## CsRbFeO2 (P212121, No. 19)
r2SCAN results
net spin moment: 0.00 μB per atom

## Pb2CoCdO4 (P4/mmm, No. 123)
rVV10 results
net spin moment: 0.15 μB per atom

## MnLi (Pm-3m, No. 221)
LDA results
remark: not the ground state
net spin moment: 1.77 μB per atom

## Hf3CrN4 (C2/m, No. 12), on the lattice of Ti3CrN4
PBE results
net spin moment: 0.11 μB per atom

## VSn2S6, 2D sheet, +2% biaxial strain in its plane
r2SCAN results
net spin moment: 0.11 μB per atom

## Li2CoMn3O8 (R3m, No. 160), +1% biaxial strain in the (0001) plane, other dimensions held
BLYP+U results
net spin moment: 0.43 μB per atom

## Mn2Fe2N (Cmmm, No. 65), -2.25% uniaxial strain along [001], other dimensions held
PBEsol results
remark: doubtful
net spin moment: 1.44 μB per atom

## YFe2 (P63/mmc, No. 194), +2.25% biaxial strain in the (0001) plane
revPBE results
net spin moment: 1.08 μB per atom
lab value: unstrained YFe2 (Fd-3m): saturation moment per atom = 0.97 μB

## VAsCl, 2D sheet, on the lattice of VAsBr
PBEsol results
net spin moment: 0.33 μB per atom

## CoPt2Cu2 (R3m), +3% uniaxial strain along [11-20]
PBEsol results
net spin moment: 0.40 μB per atom

## CdMnTe2 (Cmmm, No. 65), -2% biaxial strain in the (100) plane
PBE+rVV10L+U results
net spin moment: 0.00 μB per atom

## FeTaS4 (Cmmm)
PBE results
net spin moment: 0.00 μB per atom

## Fe2NiSi (F-43m)
PBEsol results
net spin moment: 1.12 μB per atom
lab value: saturation moment per atom = 1.025 μB (inverse Heusler, Hg2CuTi type, SQUID magnetometry)

## Ba3Ru2O7 (I4/mmm, No. 139), on the lattice of Sr3Ru2O7
r2SCAN results
net spin moment: 0.35 μB per atom

## Co3Ni4Cu (P2/m, No. 10)
revTPSS results
net spin moment: 0.97 μB per atom

## Sr2MnIn2O6 (I4/mmm, No. 139)
PBE+U results
net spin moment: 0.00 μB per atom